DFT results

When trigonal barium cobalt ruthenium oxide Ba3CoRu2O9 (P-3m1) (calculated at 300 K) is calculated with r2SCAN+U, the frequency at which the normalised accumulated lattice thermal conductivity reaches 50% is 66 cm-1 and the frequency at which the normalised accumulated lattice thermal conductivity reaches 90% is 191 cm-1.
When monoclinic cesium trichlorochromate(II) (C2/c) is calculated with r2SCAN+U+rVV10 (remark: without LO-TO splitting), the ω_max(Γ) is 318 cm-1.
We ran r2SCAN+SOC on electron carriers in monoclinic Ag2SrSiSe2S2 (C2) (remark: The undoped crystal's own electrons and holes change the coefficient by 10 μV/K or more up to 10¹⁸ per cm³ at 900 K, and the second set's often at heavier doping and lower temperature too. Those values hang on the gap, and on giving electrons and holes the same relaxation time. r2SCAN usually makes a gap too narrow. HSE06 gives these bands a gap of 1.35 eV) and found that its thermoelectric power (TEP) at room temperature with doping of 1e+18 per cubic centimetre is -325 μV K⁻¹, its thermoelectric power (TEP) at room temperature with doping of 1e+19 per cubic centimetre is -145 μV K⁻¹ and its thermoelectric power (TEP) at room temperature with doping of 1e+20 per cubic centimetre is -40 μV K⁻¹.
We ran r2SCAN+rVV10 on monoclinic Ba2AsP (Cm) and found that its lattice vibrational free energy at 50 K is 22 meV per atom, its lattice vibrational free energy at 100 K is 16 meV per atom, its lattice vibrational free energy at 200 K is -11 meV per atom, its lattice vibrational free energy at 298 K is -49 meV per atom, its lattice vibrational free energy at 600 K is -210 meV per atom and its lattice vibrational free energy at 1000 K is -482 meV per atom.
We ran r2SCAN meta-GGA on hexagonal MgLa4Si3O13 (P63) (calculated at 300 K) and found that its frequency at which the normalised accumulated lattice thermal conductivity reaches 50% is 49 cm-1 and its frequency at which the normalised accumulated lattice thermal conductivity reaches 90% is 174 cm-1.
When holes in Ag2CdSnTe3S (Cm) is calculated with HSE06+SOC, the maximum PF/τ at room temperature with a Seebeck coefficient of at least 100 μV/K in magnitude is 4.7 ×10¹⁰ W/(m K² s).
We ran r2SCAN+SOC on hole-type charge carriers in triclinic Zr2ON2 (P1) and found that its thermoelectric power (TEP) at 900 K with doping of 1e+18 per cubic centimetre is 722 μV K⁻¹, its thermoelectric power (TEP) at 900 K with doping of 1e+19 per cubic centimetre is 524 μV K⁻¹, its thermoelectric power (TEP) at 900 K with doping of 1e+20 per cubic centimetre is 326 μV K⁻¹ and its thermoelectric power (TEP) at 900 K with doping of 1e+21 per cubic centimetre is 131 μV K⁻¹.
We ran r2SCAN meta-GGA on monoclinic Ag3Ca2AsO6 (C2/m) and found that its dNN(As–O) is 1.86 angstrom, its dNN(Ag–O) is 2.07 angstrom and its dNN(Ca–O) is 2.32 angstrom.
When tetragonal yttrium tetraboride (P4/mbm) is calculated with r2SCAN meta-GGA, the resistivity ρ at 300 K is 19.0 μΩ cm. Experiment gives it a resistivity of 28.4 μΩ cm (single crystal, 295 K).
When hexagonal indium aluminum oxide InAlO3 (P63/mmc) is calculated with r2SCAN meta-GGA (remark: without LO-TO splitting), the ω_max(Γ) is 783 cm-1.
We ran r2SCAN and r2SCAN+rVV10 on cubic potassium tetrathioantimonate (I-43m) and found that its ε∞ is 3.80, its ionic permittivity is 3.55, its index of refraction (n) is 1.95, its n_max − n_min is 0.000, its normal-incidence reflectance below the band gap is 0.104 and its electronic polarizability volume is 25.8 Å³ per formula unit.
We ran r2SCAN meta-GGA on cubic barium ruthenium antimonide BaRu4Sb12 (Im-3) and found that its lattice vibrational free energy at 50 K is 25 meV per atom, its lattice vibrational free energy at 100 K is 20 meV per atom, its lattice vibrational free energy at 200 K is -2 meV per atom, its lattice vibrational free energy at 298 K is -35 meV per atom, its lattice vibrational free energy at 600 K is -182 meV per atom and its lattice vibrational free energy at 1000 K is -437 meV per atom.
When monoclinic Ca5GeBr12 (C2/m) is calculated with r2SCAN+rVV10, the 1D u_rms(Ca) at 0 K is 0.058 angstrom, the 1D u_rms(Ge) at 0 K is 0.053 angstrom and the 1D u_rms(Br) at 0 K is 0.053 angstrom.
We ran r2SCAN meta-GGA on hexagonal TmIrSn intermetallic (P-62m) and found that its plasma frequency along the a axis is 3.0 eV and its Drude plasma energy ħω_p in the c direction is 4.8 eV.
We ran HSE06 hybrid DFT on orthorhombic zirconium tin oxide ZrSnO4 (Cmmm) and found that its ε∞ is 4.08, its index of refraction (n) is 2.02, its n_max − n_min is 0.135, its normal-incidence reflectance below the band gap is 0.114 and its electronic polarizability volume is 9.09 Å³ per formula unit.
We ran r2SCAN meta-GGA on rock-salt InP (Fm-3m) and found that its lattice vibrational free energy at 50 K is 26 meV per atom, its lattice vibrational free energy at 100 K is 21 meV per atom, its lattice vibrational free energy at 200 K is -1 meV per atom, its lattice vibrational free energy at 298 K is -35 meV per atom, its lattice vibrational free energy at 600 K is -181 meV per atom and its lattice vibrational free energy at 1000 K is -435 meV per atom.
When hole-type charge carriers in orthorhombic copper platinum gallium oxide CuPtGaO4 (Imma) is calculated with HSE06+SOC, the maximum PF/τ at room temperature is 12 ×10¹⁰ W/(m K² s), the maximum PF/τ at 600 K is 21 ×10¹⁰ W/(m K² s) and the maximum PF/τ at 900 K is 23 ×10¹⁰ W/(m K² s).
When PtSn4 (Ccce) is calculated with r2SCAN meta-GGA, the pressure derivative of the highest mode frequency is 4.0 cm-1/GPa, the Gruneisen parameter of the highest phonon mode is 1.80, the smallest Gruneisen parameter of phonon modes at 50 cm-1 and above is 0.8 and the bulk modulus of elasticity is 70 GPa.
When tetragonal lanthanum zinc titanium oxide La2ZnTi3O10 (I-4m2) is calculated with r2SCAN meta-GGA (remark: signs depend on the cell's orientation), the Pockels tensor component r13 (electronic part) is -0.05 pm/V and the Pockels tensor component r51 (electronic part) is -0.06 pm/V.
When GaAlTe3 (Cc) is calculated with r2SCAN+rVV10 (remark: without LO-TO splitting), the ω_max(Γ) is 350 cm-1.
When Hf2TiPd4Sb4 (I-42m) is calculated with r2SCAN meta-GGA, the mean longitudinal optical phonon energy is 25 meV.
We ran HSE06+SOC on electron carriers in trigonal zirconium copper phosphide ZrCu2P2 (P-3m1) and found that its maximum PF/τ at room temperature is 0.42 ×10¹⁰ W/(m K² s), its maximum PF/τ at 600 K is 1.5 ×10¹⁰ W/(m K² s) and its maximum PF/τ at 900 K is 3.1 ×10¹⁰ W/(m K² s).
We ran r2SCAN meta-GGA on double perovskite RuHoSr2O6 (calculated at 300 K) and found that its frequency at which the normalised accumulated lattice thermal conductivity reaches 50% is 60 cm-1 and its frequency at which the normalised accumulated lattice thermal conductivity reaches 90% is 165 cm-1.
We ran HSE06+SOC on electron carriers in monoclinic dibarium germanate (P21/c) and found that its maximum PF/τ at room temperature is 2.6 ×10¹⁰ W/(m K² s), its maximum PF/τ at 600 K is 7.1 ×10¹⁰ W/(m K² s) and its maximum PF/τ at 900 K is 13 ×10¹⁰ W/(m K² s).
We ran r2SCAN meta-GGA on orthorhombic Pd2Al intermetallic (Pnma) (calculated at 300 K) (remark: metallic, and in good metals electrons carry most of the heat; the lattice part leaves out scattering by electrons, so may be too high) and found that its a-axis lattice thermal conductivity is 3.2 W/mK, its κL along b is 3.8 W/mK and its lattice thermal conductivity along [001] is 3.4 W/mK.
We ran r2SCAN meta-GGA on PrMgNi4 (F-43m) and found that its pressure derivative of the highest mode frequency is 5.7 cm-1/GPa, its Gruneisen parameter of the highest phonon mode is 2.63, its smallest Gruneisen parameter of phonon modes at 50 cm-1 and above is 0.4 and its bulk modulus of elasticity is 123 GPa.
When tetragonal Al2AsP (P-4m2) (calculated at 600 K) is calculated with r2SCAN meta-GGA, the cutoff frequency for 50% of the phonon heat transport in 100 nm grains is 104 cm-1 and the cutoff frequency for 90% of the phonon heat transport in 100 nm grains is 194 cm-1.
We ran r2SCAN meta-GGA on Gd5As2O10I (C2/m) (at 300 K) and found that its intragrain lattice thermal conductivity along a for a grain size of 100 nm is 2.1 W/mK, its lattice thermal conductivity along the b axis within a single 100 nm grain is 2.6 W/mK and its κL along c in a single 100 nm grain is 1.4 W/mK.
When monoclinic calcium scandium chromium oxide Ca2ScCrO6 (P21/c) is calculated with r2SCAN+U (remark: has imaginary modes; without LO-TO splitting), the ω_max(Γ) is 771 cm-1.
When hexagonal Zr5Pt3 intermetallic (P63/mcm) is calculated with r2SCAN meta-GGA, the pressure derivative of the highest mode frequency is 2.1 cm-1/GPa, the Gruneisen parameter of the highest phonon mode is 1.25, the smallest Gruneisen parameter of phonon modes at 50 cm-1 and above is 1.1 and the bulk modulus of elasticity is 156 GPa.
We ran r2SCAN meta-GGA on trigonal indium gallium oxide In2Ga4O9 (P-3c1) (calculated at 300 K) and found that its a-axis lattice thermal conductivity is 6.3 W/mK, its κL along b is 6.3 W/mK and its lattice thermal conductivity along [001] is 8.8 W/mK.
We ran HSE06+SOC on electron carriers in tetragonal lithium strontium nitride LiSrN (P42/mmc) and found that its thermoelectric power (TEP) at 600 K with doping of 1e+18 per cubic centimetre is -418 μV K⁻¹, its thermoelectric power (TEP) at 600 K with doping of 1e+19 per cubic centimetre is -226 μV K⁻¹ and its thermoelectric power (TEP) at 600 K with doping of 1e+20 per cubic centimetre is -78 μV K⁻¹.